{"compound": "Sc2ZrNiAu2Al3", "space_group": "Amm2", "system": "(010) surface, 18.7 Å film", "method": "PBEsol", "surface energy [J/m2]": 1.80}
{"compound": "intermetallic Sc2TiZn3(110) surface", "space_group": "P4/mmm", "system": "4.6 Å thick", "method": "HSE06", "calculated band gap [eV]": 0.00}
{"compound": "BaMgF4 (barium magnesium fluoride)", "space_group": "Cmc21", "system": "(010)-oriented surface, 7.3 Å thick", "method": "r²SCAN", "electron affinity [eV]": 1.08}
{"compound": "In2Ga3AsSb4(11-20) surface", "space_group": "R3m", "system": "6.6 Å thick", "method": "r²SCAN", "ionization energy [eV]": 4.89}
{"compound": "intermetallic PdAu6In", "space_group": "Fmmm", "method": "PBEsol", "lattice constant a [Å]": 5.700, "lattice constant b [Å]": 5.709, "lattice constant c [Å]": 16.77, "density [g/cm³]": 17.08, "mean distance to the nearest neighbour [Å]": 2.850, "mean distance from In to its 12 nearest neighbours [Å]": 2.884}
{"compound": "Ga4PAs3", "space_group": "P-4m2", "system": "Ga_As (q = 0) center (site 2 of 2), 32-atom simulation cell", "method": "HSE06", "calculated widest gap near the Fermi level [eV]": 0.899, "calculated gap between filled and empty levels [eV]": 0.000, "experimental value": "Ga4PAs3 (alloy, F-43m): band gap 1.72 eV (film, photoluminescence)"}
{"compound": "monoclinic Lu2O3(100) surface", "space_group": "C2/m", "system": "17.9 Å thick", "method": "HISS", "ionization energy [eV]": 6.85}
{"compound": "Hf3Ta2S3Se7", "space_group": "P3m1", "system": "neutral Ta vacancy (site 2 of 2), 45-atom cell", "method": "rVV10", "density of states within about 0.4 eV of the Fermi level [states/eV per atom]": 0.281}